Computed values

At the PBEsol level, Ti₂AlC MAX phase (P6₃/mmc, No. 194) shows an electron-phonon resistivity at 300 K of 11.3 μΩ·cm. In the lab, it shows a resistivity of 22.6 μΩ cm (298 K, electrical conductivity).
At the r²SCAN+rVV10 level, tetragonal CaSiN₂ (calcium silicon nitride) (I4̄2d, No. 122) shows a cell volume per atom of 11.9 Å3/atom. In experiments on CaSiN2 (Pbca), the volume is 12.11 Å³/atom (150 K, diffraction).
According to r²SCAN, monoclinic NaB₂PO₆ (P2₁, No. 4) has a formation enthalpy of -2.45 eV/atom.
According to r²SCAN, cubic PtCuBe₄ (F4̄3m, No. 216) has a calculated bandgap energy of 0.00 eV.
According to the Bethe-Salpeter equation (on r²SCAN's bands), monoclinic MgHgPO₄ (C2/c, No. 15) has a lowest singlet exciton binding energy from the Bethe–Salpeter equation of 1.086 eV, an E(first bright exciton) − E(S1) of 19 meV, a splitting between the lowest singlet and the first non-dark singlet of 0.000 meV, a total oscillator strength of the lowest bright exciton of 2.81 per nm³, a lowest bright exciton oscillator strength for optimally polarised light of 8.4 per nm³ and an exciton singlet–triplet splitting of 577.5 meV.
According to r²SCAN, Ra3Sr (Pm-3m) has a cell volume per atom of 70.3 Å3/atom.
According to r²SCAN+rVV10, orthorhombic SnBrF (Pnma, No. 62) has a formation enthalpy of -1.62 eV/atom.
According to r²SCAN, tetragonal SrRhTl₆ (P4/mmm, No. 123) has a ρ of 10.23 g cm⁻³, an atomization energy per atom of 2.56 eV/atom and a DOS(EF) of 0.436 per eV per atom.
According to r²SCAN, Yb2O2(CN2) (P-3m1) has a formation enthalpy of -2.08 eV/atom.
At the r²SCAN level, orthorhombic PbLaLuS₄ (Pnma, No. 62) shows a cell volume per atom of 24.9 Å3/atom.
At the DD-r²SCANH with spin-orbit coupling level, hexagonal CaIn₂P₂ (P6₃/mmc, No. 194) shows a bandgap difference (lowest direct − fundamental, DD-r2SCANH) of 0.20 eV.
At the r²SCAN+rVV10 level, Mg3SbI3 (Pm-3m) shows an effective hole mass mh* along the direction of largest mass of 0.58 m0, a VB1–VB2 splitting at the VBM of 0.00 eV, a smallest splitting between the lowest and next conduction bands near the conduction band minimum of 0.00 eV, a minimum VB1–VB2 splitting over states near the VBM of 0.00 eV, a highest conduction- or valence-band effective mass m* in any direction of 0.58 m0 and a larger of the electron and hole density-of-states effective masses of 1.24 m0.
At the r²SCAN level, cubic Ca₃PbS (Pm3̄m, No. 221) shows a ρ of 3.97 g cm⁻³, a signed distance to the hull of all other phases (positive above) of 142 meV per atom and an atomization energy per atom of 3.68 eV/atom.
At the r²SCAN+rVV10 level, ilmenite-type TlSbO₃ shows an electron band mass of 1.72 m0.
At the PBEsol, Reuss's bound at 300 K level, tetragonal Tm₂AlGe₂ (P4/mbm, No. 127) shows a PBEsol Reuss bulk modulus KR at room temperature of 82.8 GPa.
According to r²SCAN+rVV10, rhombohedral In₂PoSe₂ (R3m, No. 160) has a calculated bandgap energy of 0.00 eV.